Calculated properties

compound, space group, case, theory, remark, result, observed
CuPt-type InAlP2, -, "-3% biaxial strain in the (0001) plane, other dimensions held", rev-vdW-DF2, -, calculated band gap 1.05 eV, "In0.5Al0.5P (zincblende random alloy, F-43m): smallest direct gap = 2.6 eV (film, low-temperature optical absorption)"
MgNiGa, I4mm, -, DFT-r2SCAN, -, enthalpy of formation -0.27 eV atom⁻¹, -
Si3Sn, "Pm-3m, cubic", -, DFT-PBEsol, -, enthalpy of formation 0.52 eV atom⁻¹, -
IrPdCuAl, "F-43m, cubic", -1% uniaxial strain along [110], MACE-MPA-0 (machine-learned potential), -, lowest optical-branch frequency at the BZ center (negative for an imaginary mode) 138.4 cm⁻¹, -
RuRh, "P4/nmm, tetragonal", -, DFT-r2SCAN, -, V/N 13.6 Å^3/atom, -
NbNiCuAl, P-6m2, -, HISS, -, density of states within about 0.2 eV of the Fermi energy 0.286 states/eV per atom, -
chalcopyrite AgAlS2, -, "+2% uniaxial strain along [001], other dimensions held", GLLB-SC, -, calculated band gap 3.70 eV, "unstrained AgAlS2 (chalcopyrite, I-42d): band gap = 3.13 eV"
KAuO2, "Cmcm, orthorhombic", "+1.5% biaxial strain in the (001) plane, other dimensions held", HSE06+BSE, -, binding energy E_bind of the lowest momentum-direct exciton 2.307 eV, -
Ba2HfPtO6, "Fm-3m, cubic", -, rSCAN, -, V/N 13.6 Å^3/atom, -
Mg3Cu3S4Te2, P3m1, at 4 GPa, DFT-HSE06, -, density of states within about 0.4 eV of the Fermi energy 0.410 states/eV per atom, -
HfTiVSi6, "Cm, monoclinic", -, DFT-PBEsol, -, enthalpy of formation -0.43 eV atom⁻¹, -
Ca2CdSnN, "P4/mmm, tetragonal", -, DFT-r2SCAN, -, V/N 21.6 Å^3/atom, -
Ag3NbSe3Te, "R3m, rhombohedral", -, PET-OMAD-S (machine-learned potential), -, V/N 28.9 Å^3/atom, -
Cs4PI, "R-3m, rhombohedral", -, DFT-r2SCAN, without LO-TO splitting, highest Γ-point phonon frequency 177 cm⁻¹, -
RuCoPbO6, "P312, trigonal", at 4 GPa, PBEsol+DMFT, -, long-time d-shell moment in the paramagnet (maximum over sites) 2.270 μ_B; largest instantaneous d-electron local moment 2.617 μ_B, -
SrFeCoSi2, "F222, orthorhombic", -, DFT-HSE06, -, V/N 16.7 Å^3/atom, -